Crystal, Symmetry, System, Theory, Remark, Result, experiment
ZnS, C222, -, PET-MAD-S 1.6+D3(BJ) (machine-learned potential), -, volume 17.4 Å³/atom, "ZnS (16-layer polytype, P63mc): volume 19.78 Å³/atom (diffraction)"
ordered Hf₀.₅Zr₀.₅S₂, "C2/c, monoclinic", "freestanding sheet, 1 layer", HSE06+D3, -, mean distance to the nearest neighbour 2.540 Å; height between the outermost atoms 2.878 Å; lattice constant a 6.311 Å; lattice constant b 7.287 Å, -
Al₂As₅B₄P, "Cm, monoclinic", "Sb_As (site 3 of 5), 1 in 15", DFT (r2SCAN), -, calculated widest gap near the Fermi level 0.725 eV; calculated gap between filled and empty levels 0.725 eV, -
C₃Si₂Ta, "Cm, monoclinic", "Siᵢ[0], 36-atom cell, from the pure elements", PET-OMAD-S (machine-learned potential), -, formation energy 3.78 eV, -
rubidium metaarsenite (RbAsO₂), "Pbcm, orthorhombic", "Va_As[0], 32-atom cell", DFT (r2SCAN), -, calculated widest gap near the Fermi level 1.843 eV; calculated gap between filled and empty levels 1.843 eV, -
AlFeLa₂O₆(100) surface, "I4/m, tetragonal", 5.4 Å film, DFT (r2SCAN), not the ground state, net magnetic moment 0.50 μB/atom, -
Co₃CuPd₂Se₈, "R3m, rhombohedral", "Pdᵢ[0], 28-atom cell", DFT (PBEsol), -, largest shift of a host atom 0.240 Å, -
In3Al2AsSb4, I-4m2, "(100) surface, 8.9 Å film", DFT (r2SCAN), -, calculated smallest direct gap 0.812 eV, -
Pd₈Te, -, "film with its surfaces parallel to the (110) planes, about 12 Å thick, with Ni for the outermost Pd", DFT (r2SCAN), doubtful, work function 4.60 eV, -
Ga5Al3P8, Pm, "neutral P-on-Al antisite (site 2 of 3), 32-atom cell", hybrid DFT (HSE06), -, calculated widest gap near the Fermi level 0.481 eV, -
ordered Ba₀.₅Ca₀.₅F(101̄0) surface, "R3̄m, rhombohedral", 3.8 Å film, HSEsol, doubtful: it includes the strain energy of another functional's geometry, surface energy 0.46 J/m2, -
K2Na2HgAs2, R-3m, "(11-20) surface, 10.6 Å film", DFT (r2SCAN), -, calculated band gap 0.93 eV, -